Computed values

At the DFT-HSE06 level, SrAlSnH (strontium aluminum tin hydride) [P3m1, trigonal] shows a computed E_g (direct) of 1.65 eV.

According to DFT-r2SCAN, Hf2ZnAl3 intermetallic [R-3m, rhombohedral] has a shear modulus G of 106.6 GPa and a modulus of elasticity of 250 GPa.

According to an independent-particle absorption spectrum (r2SCAN+rVV10, shifted to HSE06's gap), Pd3BrCl5 [P-1, triclinic] (gap: HSE06, wavelength: 2000, thickness: 500) has a computed absorption onset relative to the band gap of 0.54 eV, a polarization anisotropy of the absorption onset of 0.16 eV, an optical absorption coefficient α at 2000 nm of 0.00 per μm and a theoretical maximum solar cell efficiency for a film 500 nm thick of 9.8 %.

At the a Pourbaix diagram (r2SCAN, with tabulated energies of ions and oxides) level, LaCuS2 (lanthanum copper sulfide) [P2_1/c, monoclinic] (pH: 7) shows an aqueous decomposition free energy ΔG_pbx at 1.23 V and pH 7 of 4.34 eV per atom, a mole fraction of constituent elements other than O and H leached or evolved as gas at 1.23 V, pH 7 of 75 % and a volume ratio of oxygen-containing solid products to the parent phase at pH 7 and 1.23 V of 0.3.

At the r2SCAN+U level, Mn2F3 (manganese fluoride) [P-3m1, trigonal] shows a mass per unit volume of 3.93 g/cm^3 and an energy above the lowest-energy combination of other phases of 212 meV atom⁻¹.

According to r2SCAN+U, K2Ti2F9 [P1] has a mass per unit volume of 2.78 g/cm^3 and an energy above the lowest-energy combination of other phases of 52 meV atom⁻¹.

According to PBEsol against the same mixture, Li4In intermetallic [R-3m, rhombohedral] (compare: mixture) has a ΔE vs. competing-phase mixture (PBEsol) of 4 meV atom⁻¹.

According to DFT-r2SCAN, MgAl2TiO6 (magnesium aluminum titanium oxide) [R3, rhombohedral] has a mass per unit volume of 3.97 g/cm^3, an energy above the lowest-energy combination of other phases of 43 meV atom⁻¹ and a cohesive energy (E_coh) of 6.30 eV per atom.